Mo3WTe8 (Imm2) (+1.5% biaxial strain in the (010) plane, other dimensions held) was studied in r2SCANh, where its calculated bandgap energy equals 1.2 eV. Within DFT-r2SCAN, Ag2CrO2 (P-3m1) (spins parallel) is found to have a D(E) averaged from about 0.4 eV below to about 0.4 eV above E$_{F}$ of 0.348 states/eV per atom, a spin polarization near E$_{F}$ of 85.20 % and a highest spin magnetic moment among all atomic sites of 2.745 μB. Within PET-OMat-S (machine-learned potential), Mn2Fe4PdNi5 (Pmm2) is found to have a lowest ω$_{opt}$(Γ) (< 0 if imaginary) of 44.04 cm⁻¹. Within DFT-r2SCAN, monoclinic Fe$_{2}$CoMn$_{3}$ (P2/m, #10) (remark: not the ground state; doubtful) is found to have an E$_{form}$ of 0.5 eV atom⁻¹. monoclinic C$_{4}$HN$_{5}$ (P2$_{1}$/c, #14) was studied in rVV10, where its average volume per atom equals 12 Å3/atom. In experiments on it, the volume is 12.72 Å³/atom (200 K, diffraction). rhombohedral LuAlH$_{6}$ (R$\bar{3}$m, #166) was studied in DFT-PBEsol, where its E$_{form}$ equals -0.3 eV atom⁻¹. hexagonal LaV$_{2}$ (P6/mmm, #191) was studied in PBEsol+SOC (remark: not the ground state; doubtful), where its calculated bandgap energy equals 0.0 eV. CuGaTe2 (Pm) (+1.6% biaxial strain in the (001) plane, other dimensions held) was studied in r2SCAN+D3(BJ), where its mean distance to the closest neighbouring atom equals 2.643 Å, its shortest Ga–neighbor distance in the first coordination shell equals 2.639 Å and its maximum first-shell Ga–neighbour separation r$_{max}$ equals 2.721 Å. rhombohedral Zn$_{2}$Sc$_{3}$AlO$_{8}$ (R$\bar{3}$m, #166) was studied in WC (remark: doubtful: it includes the strain energy of another functional's geometry), where its E$_{form}$ equals -2.9 eV atom⁻¹. monoclinic TiHf$_{2}$NbO$_{8}$ (Cm, #8) was studied in SevenNet-l3i5 (machine-learned potential), where its average volume per atom equals 13 Å3/atom. Within r2SCAN+D3(BJ), SiSSe (I-4m2) is found to have an average volume per atom of 23 Å3/atom. Within r2SCAN+SOC, rhombohedral RbCeS$_{2}$ (R$\bar{3}$m, #166) (shear strain of +4.5% between the [11$\bar{2}$0] and [0001] directions) is found to have a net spin moment of 0.2 μB/atom.